First-principles data

InYSrBr6 in No. 163 by r2SCAN+rVV10 → n-type DOS effective mass 2.7 m₀, effective density of states in the conduction band at 300 K 1.1e+20 cm^-3, energy distance from the lowest conduction band to the next 0.06 eV, hole effective mass 0.78 m₀, m*_DOS,h 0.74 m₀, N_v at 300 K 1.6e+19 cm^-3
PdIr2Sc4 in No. 166 by DFT-r2SCAN → bulk modulus B_0 128 GPa
PdSiS in No. 29 by r2SCAN shifted to the HSE06 gap → n_∞ 4.08, optical permittivity ε_opt 16.6, RI at 589 nm 5.13, optical birefringence (λ → ∞) 0.127, Δn(589 nm) 0.716, absorption threshold for vertical transitions at α = 1 μm⁻¹ 1.28 eV
YAg3Al2 in Cmmm by DFT-r2SCAN → Re(ε) at 633 nm -0.78, ε_2 at 633 nm 13
In2TeCl in No. 59 by r2SCAN+rVV10 → formation energy from the elements -0.63 eV/atom
KV3O8 in P21/m by DFT-r2SCAN → elastic stiffness constant C46 6.2 GPa
Ti3InTe6 in No. 11 by r2SCAN+rVV10 → g(E_F) 0.39 per eV per atom
cubic perovskite cesium calcium fluoride by DFT-r2SCAN → elastic stiffness constant C11 111 GPa, elastic stiffness constant C12 27.1 GPa, elastic stiffness constant C44 24.9 GPa [expt.: C11 = 102 GPa, C12 = 25.3 GPa, C44 = 25.5 GPa]
Fr2LiMnH6 in P-3m1 by r2SCAN shifted to the HSE06 gap → n_⊥c (λ = 589 nm) 1.81, refractive index at 589 nm for light polarized along c 1.80
KLiCu2Te2 in C2/m by DFT-r2SCAN → V_zz(K) -0.77 ×10²¹ V/m², K quadrupolar asymmetry parameter η_Q 0.12, absolute value of the nuclear quadrupole coupling constant of potassium 1.13 MHz, highest zero-field quadrupole resonance frequency of the K nuclei 0.566 MHz, V_zz(Li) -0.064 ×10²¹ V/m², Li quadrupolar asymmetry parameter η_Q 0.78
ScZrRu in Cmcm by DFT-r2SCAN → absolute value of the nuclear quadrupole coupling constant of zirconium 31.5 MHz, highest zero-field quadrupole resonance frequency of the Zr nuclei 9.44 MHz, V_zz(Ru) -8.19 ×10²¹ V/m², Ru quadrupolar asymmetry parameter η_Q 0.83, absolute value of the nuclear quadrupole coupling constant of ruthenium 91.0 MHz, highest zero-field quadrupole resonance frequency of the Ru nuclei 24.7 MHz
K2CuMgBr5 in Cmc21 by r2SCAN+rVV10 → computed band gap E_g 2.32 eV
BiIrMg4 in No. 15 by DFT-r2SCAN → ratio of absorption cross-section to particle volume for a small sphere suspended in water at wavelengths of 400 to 700 nm 15 μm²/μm³, ratio of absorption cross-section to particle volume for a small sphere suspended in water at wavelengths of 700 to 1350 nm 5.8 μm²/μm³
NH4YbCl3 in No. 146 by r2SCAN shifted to the HSE06 gap → computed absorption threshold measured from the band-gap energy 0.42 eV, absorption threshold for vertical transitions at α = 10 μm⁻¹ 4.01 eV, absorption coefficient at 589 nm from direct transitions 0.00 per μm, ideal solar cell efficiency for a 0.5 μm thick absorber with direct absorption only 4.5 %
Tl3Sr2PaSe6 in C2/m by r2SCAN+rVV10 → number of electrons in occupied 6s states per Tl atom 1.9, band center ε_6s − E_VBM of occupied Tl states -4.23 eV, number of electrons in occupied 6p states per Tl atom 1.0, number of electrons in occupied 6d states per Pa atom 2.8, number of electrons in occupied 5f states per Pa atom 1.7, band center ε_5f − E_VBM of occupied Pa states -1.14 eV
NpCa2NaO6 in No. 146 by r2SCAN shifted to the HSE06 gap → absorption threshold for vertical transitions at α = 1 μm⁻¹ 3.30 eV, computed absorption threshold measured from the band-gap energy 0.02 eV, absorption threshold for vertical transitions at α = 10 μm⁻¹ 4.34 eV, absorption coefficient at 589 nm from direct transitions 0.00 per μm, ideal solar cell efficiency for a 0.5 μm thick absorber with direct absorption only 1.6 %
FeMnF5 in No. 15 by DFT-HSE06 → maximum absolute site-projected moment within Mn spheres 4.16 μ_B, maximum absolute site-projected moment within Fe spheres 4.08 μ_B, maximum absolute site-projected moment within F spheres 0.11 μ_B
AlInNi4Zr2 in No. 164 by DFT-r2SCAN → Re(ε) at 633 nm 8.2, ε_2 at 633 nm 13
Sb8Se3S9 in No. 2 by r2SCAN+rVV10 shifted to the HSE06 gap → n(589 nm, E ⊥ ab) 3.72, real part of the refractive index for E ∥ b at 589 nm 4.43, refractive index n along [100] at λ = 589 nm 4.88
C8H24N4P4 in No. 88 by DFT-HSE06 → computed band gap E_g 5.50 eV
Co2Tb3Ge3 in No. 63 by DFT-r2SCAN (remark: 4f levels left out) → computed band gap E_g 0.00 eV
NiCaF4 in No. 15 by r2SCAN+U → Weiss temperature 2.6 K
Sn2GaRh4Y in No. 166 by DFT-r2SCAN → V_zz(Sn) 14.5 ×10²¹ V/m², Sn quadrupolar asymmetry parameter η_Q 0.00
Ca3LaMg4 in P4/mmm by DFT-r2SCAN → Drude plasma frequency 3.69 eV, RMS Fermi velocity 4.59 ×10⁵ m/s, λ × ρ_0 18.0 ×10⁻¹⁶ Ω m², minimum plasma energy ħω_p 3.00 eV, highest plasma frequency ω_p in any direction 3.99 eV, product of resistivity and electron mean free path along the most favourable axis 16.1 ×10⁻¹⁶ Ω m²
CaSc4Pd5 in P4/mmm by DFT-r2SCAN → spectral reflectance R(λ) at 450 nm 32 %, spectral reflectance R(λ) at 550 nm 43 %, spectral reflectance R(λ) at 633 nm 60 %, spectral reflectance R(λ) at 650 nm 65 %
NdP3O9·3H2O in No. 174 by DFT-r2SCAN → K/μ 2.09, v_l 4.90 km s⁻¹, speed of sound (transverse waves) 2.65 km s⁻¹, average elastic wave velocity v_m 2.96 km s⁻¹, Debye temperature 400 K, minimum lattice thermal conductivity 1.2 W/mK
monoclinic gallium(III) oxide by r2SCAN shifted to the HSE06 gap → index of refraction at 589 nm along a principal axis tilted 6° from a 1.88, refractive index (589 nm, nearly ⊥ ab plane) 1.89, real part of the refractive index for E ∥ b at 589 nm 1.90 [expt.: refractive index = 1.88 (single crystal, at 980 nm, higher of two values)]
PdMgAgF6 in No. 15 by DFT-r2SCAN → mean local plus induced spin moment per Pd atom 1 μ_B
HgCaNa2F6 in No. 146 by DFT-r2SCAN → shortest Ca–F bond length 2.23 angstrom, shortest Na–F bond length 2.25 angstrom, shortest Hg–F bond length 2.27 angstrom
C2H12Fe2N2O10P2 in P21/c by r2SCAN+U+rVV10 → formation energy from the elements -1.22 eV/atom
CrMgAc2O6 in No. 14 by r2SCAN+U → number of electrons in occupied 3d states per Cr atom 3.9, band center ε_3d − E_VBM of occupied Cr states -3.09 eV, number of electrons in occupied 6d states per Ac atom 1.1, band center ε_6d − E_VBM of occupied Ac states -3.10 eV, number of electrons in occupied 5f states per Ac atom 0.4, band center ε_5f − E_VBM of occupied Ac states -2.68 eV
Na4Y3PuSe8 in R-3m by r2SCAN+rVV10 → average Bader charge of Na 0.86 e, average Bader charge of Y 1.97 e, average Bader charge of Pu 1.73 e, average Bader charge of Se -1.38 e